orthorhombic LaCrOS2 [Pnma, No. 62] / Boltzmann equation in r2SCAN (remark: without scattering by spins) / ratio of the best direction's lattice thermal conductivity to the worst's at 300 K by the Boltzmann equation in r2SCAN 2.89 / lattice thermal conductivity in its worst direction at 300 K by the Boltzmann equation in r2SCAN 4.11 W/(m K) / mean lattice thermal conductivity in r2SCAN at 300 K 7 W/(m K)
orthorhombic CaPt3O6 [Immm, No. 71] / Boltzmann equation in r2SCAN (remark: without scattering by electrons) / ratio of the best direction's lattice thermal conductivity to the worst's at 300 K by the Boltzmann equation in r2SCAN 5.01 / lattice thermal conductivity in its worst direction at 300 K by the Boltzmann equation in r2SCAN 7.51 W/(m K) / mean lattice thermal conductivity at 300 K by the Boltzmann equation in r2SCAN 18.81 W/(m K)
monoclinic ordered K0.75Na0.25GaO2 [P2_1, No. 4] / Boltzmann equation in r2SCAN / ratio of the best direction's lattice thermal conductivity to the worst's at 300 K by the Boltzmann equation in r2SCAN 1.46 / lattice thermal conductivity in its worst direction at 300 K by the Boltzmann equation in r2SCAN 1.43 W/(m K) / mean width of the phonons, as a share of their frequency, in r2SCAN at 300 K 4.5 % / mean lattice thermal conductivity at 300 K by the Boltzmann equation in r2SCAN 1.79 W/(m K)
monoclinic V2CrMnSi [Cm, No. 8] / Boltzmann equation in r2SCAN (remark: without scattering by electrons or spins; metallic, and in good metals electrons carry most of the heat; the lattice part leaves out scattering by electrons, so may be too high) / ratio of the best direction's lattice thermal conductivity to the worst's at 300 K by the Boltzmann equation in r2SCAN 1.27 / lattice thermal conductivity in its worst direction at 300 K by the Boltzmann equation in r2SCAN 27.38 W/(m K) / mean lattice thermal conductivity in r2SCAN at 300 K 31.6 W/(m K)
tetragonal GdYH2O2 [P4/nmm, No. 129] / Boltzmann equation in r2SCAN (remark: without scattering by spins) / ratio of the best direction's lattice thermal conductivity to the worst's at 300 K by the Boltzmann equation in r2SCAN 1.21 / lattice thermal conductivity in r2SCAN at 300 K in the worst direction 12.3 W/(m K) / mean lattice thermal conductivity at 300 K by the Boltzmann equation in r2SCAN 13.94 W/(m K)
trigonal LiZr2RhIrCuSn2 [P3m1, No. 156] / Boltzmann equation in r2SCAN+rVV10 (remark: without scattering by electrons; metallic, and in good metals electrons carry most of the heat; the lattice part leaves out scattering by electrons, so may be too high) / ratio of the best direction's lattice thermal conductivity to the worst's at 300 K by the Boltzmann equation in r2SCAN 1.14 / lattice thermal conductivity in its worst direction at 300 K by the Boltzmann equation in r2SCAN 1.81 W/(m K) / mean lattice thermal conductivity at 300 K by the Boltzmann equation in r2SCAN 1.98 W/(m K)
CeCmO4 [P4/nmm] / Boltzmann equation in r2SCAN (remark: without scattering by electrons or spins) / ratio of the best direction's lattice thermal conductivity to the worst's at 300 K by the Boltzmann equation in r2SCAN 1.28 / lattice thermal conductivity in its worst direction at 300 K by the Boltzmann equation in r2SCAN 8.40 W/(m K) / mean lattice thermal conductivity in r2SCAN at 300 K 10.0 W/(m K)
Dy2CdTe4 [Fd-3m] / Boltzmann equation in r2SCAN+rVV10 / ratio of the best direction's lattice thermal conductivity to the worst's at 300 K by the Boltzmann equation in r2SCAN 1.00 / lattice thermal conductivity in its worst direction at 300 K by the Boltzmann equation in r2SCAN 2.08 W/(m K) / mean width of the phonons, as a share of their frequency, in r2SCAN with dispersion forces at 300 K 2.1 % / mean lattice thermal conductivity at 300 K by the Boltzmann equation in r2SCAN 2.08 W/(m K)
rhombohedral CsMoBr4 [R3m, No. 160] / Boltzmann equation in r2SCAN (remark: without scattering by spins) / ratio of the best direction's lattice thermal conductivity to the worst's at 300 K by the Boltzmann equation in r2SCAN 1.70 / lattice thermal conductivity in its worst direction at 300 K by the Boltzmann equation in r2SCAN 0.19 W/(m K) / mean lattice thermal conductivity at 300 K by the Boltzmann equation in r2SCAN 0.24 W/(m K)
MgMnTeO6 [P-31c] / Boltzmann equation in r2SCAN (remark: without scattering by spins) / ratio of the best direction's lattice thermal conductivity to the worst's at 300 K by the Boltzmann equation in r2SCAN 2.55 / lattice thermal conductivity in its worst direction at 300 K by the Boltzmann equation in r2SCAN 6.36 W/(m K) / mean lattice thermal conductivity in r2SCAN at 300 K 13.0 W/(m K)
Hg2Ge2AsP3 [C2] / Boltzmann equation in r2SCAN (remark: without scattering by electrons) / ratio of the best direction's lattice thermal conductivity to the worst's at 300 K by the Boltzmann equation in r2SCAN 1.13 / lattice thermal conductivity in its worst direction at 300 K by the Boltzmann equation in r2SCAN 1.77 W/(m K) / mean lattice thermal conductivity at 300 K by the Boltzmann equation in r2SCAN 1.88 W/(m K)
stannite-type copper zinc germanium selenide / Boltzmann equation in r2SCAN (remark: without scattering by electrons) / ratio of the best direction's lattice thermal conductivity to the worst's at 300 K by the Boltzmann equation in r2SCAN 1.15 / lattice thermal conductivity in its worst direction at 300 K by the Boltzmann equation in r2SCAN 6.36 W/(m K) / mean lattice thermal conductivity in r2SCAN at 300 K 7 W/(m K) [experiment: Cu2ZnGeSe4 (phase not stated): thermal conductivity 3.21 W/(m K) (300 K)]
MnSiN2 [P41212] / Boltzmann equation in r2SCAN (remark: without scattering by spins) / ratio of the best direction's lattice thermal conductivity to the worst's at 300 K by the Boltzmann equation in r2SCAN 1.24 / lattice thermal conductivity in r2SCAN at 300 K in the worst direction 16.3 W/(m K) / mean lattice thermal conductivity at 300 K by the Boltzmann equation in r2SCAN 17.63 W/(m K)
monoclinic Pd3SnO8 [P2_1/c, No. 14] / Boltzmann equation in r2SCAN / ratio of the best direction's lattice thermal conductivity to the worst's at 300 K by the Boltzmann equation in r2SCAN 1.32 / lattice thermal conductivity in its worst direction at 300 K by the Boltzmann equation in r2SCAN 26.76 W/(m K) / mean width of the phonons, as a share of their frequency, at 300 K by the Boltzmann equation in r2SCAN 0.48 % / mean lattice thermal conductivity at 300 K by the Boltzmann equation in r2SCAN 30.03 W/(m K)
pyrite-type nickel disulfide [Pa-3, No. 205] / Boltzmann equation in r2SCAN (remark: without scattering by spins) / ratio of the best direction's lattice thermal conductivity to the worst's at 300 K by the Boltzmann equation in r2SCAN 1.00 / lattice thermal conductivity in its worst direction at 300 K by the Boltzmann equation in r2SCAN 10.67 W/(m K) / mean lattice thermal conductivity in r2SCAN at 300 K 10.67 W/(m K) [experiment: thermal conductivity 6.7 W/(m K) (polycrystal, 300 K, PPMS thermal transport option)]
orthorhombic BaSrHgGe [Imma, No. 74] / Boltzmann equation in r2SCAN (remark: without scattering by electrons; metallic, and in good metals electrons carry most of the heat; the lattice part leaves out scattering by electrons, so may be too high) / ratio of the best direction's lattice thermal conductivity to the worst's at 300 K by the Boltzmann equation in r2SCAN 3.92 / lattice thermal conductivity in its worst direction at 300 K by the Boltzmann equation in r2SCAN 0.42 W/(m K) / mean lattice thermal conductivity in r2SCAN at 300 K 1.19 W/(m K)
rhombohedral Li2ScMgSnSb [R3m, No. 160] / Boltzmann equation in r2SCAN (remark: without scattering by electrons) / ratio of the best direction's lattice thermal conductivity to the worst's at 300 K by the Boltzmann equation in r2SCAN 1.07 / lattice thermal conductivity in its worst direction at 300 K by the Boltzmann equation in r2SCAN 1.72 W/(m K) / mean lattice thermal conductivity at 300 K by the Boltzmann equation in r2SCAN 1.76 W/(m K) / mean lattice thermal conductivity in r2SCAN at 300 K in grains of 50 nm 1 W/(m K)
Sn3Ge4Si [Pmn21] / Boltzmann equation in r2SCAN+rVV10 (remark: without scattering by electrons) / ratio of the best direction's lattice thermal conductivity to the worst's at 300 K by the Boltzmann equation in r2SCAN 1.15 / lattice thermal conductivity in its worst direction at 300 K by the Boltzmann equation in r2SCAN 19.83 W/(m K) / mean lattice thermal conductivity in r2SCAN with dispersion forces at 300 K 21.2 W/(m K)
CrSiS3 [P-1] / Boltzmann equation in r2SCAN+rVV10 (remark: without scattering by spins) / ratio of the best direction's lattice thermal conductivity to the worst's at 300 K by the Boltzmann equation in r2SCAN 2.78 / lattice thermal conductivity in its worst direction at 300 K by the Boltzmann equation in r2SCAN 1.38 W/(m K) / mean lattice thermal conductivity in r2SCAN with dispersion forces at 300 K 2.9 W/(m K)
orthorhombic Rb2Tl2HgMn5Te8 [Pba2, No. 32] / Boltzmann equation in r2SCAN+rVV10 (remark: without scattering by spins) / ratio of the best direction's lattice thermal conductivity to the worst's at 300 K by the Boltzmann equation in r2SCAN 1.97 / lattice thermal conductivity in its worst direction at 300 K by the Boltzmann equation in r2SCAN 0.15 W/(m K) / mean lattice thermal conductivity in r2SCAN with dispersion forces at 300 K 0.23 W/(m K)
orthorhombic CaDy2Ta2WN6 [Pnma, No. 62] / Boltzmann equation in r2SCAN (remark: without scattering by electrons; metallic, and in good metals electrons carry most of the heat; the lattice part leaves out scattering by electrons, so may be too high) / ratio of the best direction's lattice thermal conductivity to the worst's at 300 K by the Boltzmann equation in r2SCAN 1.86 / lattice thermal conductivity in its worst direction at 300 K by the Boltzmann equation in r2SCAN 5.88 W/(m K) / mean lattice thermal conductivity in r2SCAN at 300 K 7.9 W/(m K)
tetragonal CdGa2GeAs4 [I-4, No. 82] / Boltzmann equation in r2SCAN+rVV10 (remark: without scattering by electrons) / ratio of the best direction's lattice thermal conductivity to the worst's at 300 K by the Boltzmann equation in r2SCAN 1.13 / lattice thermal conductivity in its worst direction at 300 K by the Boltzmann equation in r2SCAN 11.08 W/(m K) / mean lattice thermal conductivity in r2SCAN with dispersion forces at 300 K 12.1 W/(m K)
tetragonal FeAlN2 [P-4m2, No. 115] / Boltzmann equation in r2SCAN (remark: without scattering by spins) / ratio of the best direction's lattice thermal conductivity to the worst's at 300 K by the Boltzmann equation in r2SCAN 1.68 / lattice thermal conductivity in its worst direction at 300 K by the Boltzmann equation in r2SCAN 51.33 W/(m K) / mean lattice thermal conductivity at 300 K by the Boltzmann equation in r2SCAN 74.68 W/(m K)
Sr2CaTi3Pd6Sb6 [P3m1] / Boltzmann equation in r2SCAN (remark: without scattering by electrons) / ratio of the best direction's lattice thermal conductivity to the worst's at 300 K by the Boltzmann equation in r2SCAN 2.56 / lattice thermal conductivity in its worst direction at 300 K by the Boltzmann equation in r2SCAN 1.56 W/(m K) / mean lattice thermal conductivity in r2SCAN at 300 K 3.17 W/(m K)